Crystal & Symmetry & System & Method & Remark & Result & lab value \\
\hline
GeSi$_{3}$ & R3m & (0001) biaxial strain, ε$_{∥}$ = +1.6%, ε$_{⊥}$ = 0 & PBEsol & - & E$_{strained}$ − E$_{unstrained}$ 7.041 meV per atom; average in-plane normal stress (+ tensile, − compressive) 3.319 GPa & - \\
In$_{3}$GaP$_{2}$As$_{2}$ & Amm2 & +1.12% [100]/[010] shear strain & r2SCAN-L & - & E$_{strained}$ − E$_{unstrained}$ 0.220 meV per atom; τ 0.235 GPa & - \\
BaCo$_{2}$Sn$_{2}$ & I4/mmm & - & r²SCAN & - & formation energy from the elements -0.12 eV/atom & - \\
CaMn$_{2}$O$_{5}$ & Pmmn & - & HSE06 & - & theoretical E$_{g}$ (direct) 2.483 eV; largest local spin magnetic moment μ$_{spin}$ 2.788 μ_B & - \\
magnesium sulfide & P4$_{2}$/mnm & at 4 gigapascals & r²SCAN & - & volume 22.0 Å3/atom & MgS (Fm-3m) at ambient pressure: volume = 17.61 Å³/atom (diffraction) \\
AlNi & R-3m & - & HSE06 & without LO-TO splitting & top zone-centre optical mode 345 cm^-1 & - \\
CsRbLi2Mg2O4 & Cm & - & MACE-MPA-0+D3(BJ) (machine-learned potential) & - & Θ$_{D}$ (elastic) 305.2 K & - \\
K$_{2}$LaYO$_{4}$ & P2/m & +3.38% [010]/[001] shear strain & PBEsol & - & ε(0) 17.3 & - \\
CaMg$_{2}$Ag$_{3}$ & P4/mmm & - & r²SCAN & - & volume 20.3 Å3/atom & - \\
delafossite cuprous aluminate & R-3m & under uniaxial strain of +2% in the [0001] direction, other dimensions fixed & rigid-ion Morse (force field) & - & E$_{strained}$ − E$_{unstrained}$ 8.824 meV per atom; stress along the uniaxial loading direction (positive for tension) 13.82 GPa & - \\
Na$_{2}$InSbI$_{6}$ & R3 & - & r²SCAN & - & lattice parameter a 8.012 Å; unit-cell parameter c 22.27 Å; theoretical density 4.200 g/cm³; avg. NN distance r$_{NN}$ 3.113 Å; average bond length from I to its 4 closest atoms 3.237 Å & - \\
In$_{2}$GaBSb$_{4}$ & Pmm2 & - & r²SCAN & - & formation energy from the elements 0.05 eV/atom & - \\
LuRhPtAu & Pmmm & - & vdW-DF-cx & - & DOS near E$_{F}$ (about ±0.2 eV) 0.781 states/eV per atom; average v$_{F}$ 3.375 10⁵ m/s & - \\
In3GaP3As & Cm & +2.4% biaxial strain in the (001) plane, other dimensions held & LDA & doubtful: the gap is so narrow that the bands may be crossed or inverted & theoretical band gap E$_{g}$ 0.05 eV & - \\
Zr$_{2}$Cu$_{2}$GeSiAs$_{2}$ & P-4m2 & - & MN12-SX & - & DOS near E$_{F}$ (about ±0.2 eV) 0.091 states/eV per atom & - \\
RbLi2As & R-3m & - & MN15-L & - & hole effective mass (harmonic mean over directions) 0.447 m0 & - \\
ZrWAg & P4/nmm & - & PET-OMAD-S (machine-learned potential) & - & frequency of the lowest Γ-point optical mode (negative values denote imaginary frequencies) 80.74 cm^-1 & - \\
Y$_{6}$InBiO$_{2}$ & Fm-3m & under uniaxial strain of +1% in the [110] direction, other dimensions fixed & TASK & - & DOS near E$_{F}$ (about ±0.2 eV) 0.857 states/eV per atom & - \\
CsGaF$_{4}$ & P4/mmm & - & PBEsol & without LO-TO splitting & top zone-centre optical mode 596 cm^-1 & - \\
zirconium germanate & I4$_{1}$/amd & (001) biaxial strain, ε$_{∥}$ = +1%, ε$_{⊥}$ = 0 & r²SCAN & - & avg. NN distance r$_{NN}$ 1.818 Å; shortest Ge–neighbor distance in the first coordination shell 1.750 Å; longest Ge bond length in the first coordination shell 1.750 Å & - \\
Ga$_{4}$AlP$_{4}$As & I-4m2 & - & SCAN+rVV10 & - & CBM effective mass 0.35 m0 & - \\
InSb$_{2}$O$_{4}$Br & P4/mmm & - & HSE06 & without LO-TO splitting & top zone-centre optical mode 582 cm^-1 & - \\
OsAu$_{5}$ & Cmmm & - & HSE06 & - & DOS near E$_{F}$ (about ±0.2 eV) 0.451 states/eV per atom & - \\
VInSbF$_{6}$ & P3 & - & rVV10 & - & magnetic moment per atom 0.33 μB/atom & - \\
TaTiZnGa & I-4m2 & same cell size and shape as ZrTiZnGa & PBEsol & - & resistivity–mean free path product in the basal plane 9.650 10⁻¹⁶ Ω m²; c-axis resistivity scaling figure of merit (ρ$_{0λ}$) 28.75 10⁻¹⁶ Ω m² & - \\
SnSi$_{2}$ & Imma & - & PBEsol & - & volume 24.0 Å3/atom & - \\
CaSnSe$_{2}$ & P4/mmm & - & r²SCAN & - & volume 26.8 Å3/atom & - \\
Pb3CdSe4 & C2/m & - & SevenNet-0 (machine-learned potential) & - & volume 28.4 Å3/atom & - \\
Li$_{2}$BaCaSb$_{2}$ & P-3m1 & - & AM05 & - & formation energy from the elements -0.94 eV/atom & - \\
silver gallium telluride & P-4m2 & - & B1WC & - & theoretical E$_{g}$ (direct) 0.526 eV & AgGaTe2 (I-42d): band gap = 1.32 eV \\
HfSiC$_{2}$ & Cm & - & PET-OMAD-S (machine-learned potential) & without LO-TO splitting & top zone-centre optical mode 772 cm^-1 & - \\
Ca$_{2}$Pt$_{2}$Sn & Immm & - & HSE06 & - & B$_{0}$ 83 GPa & - \\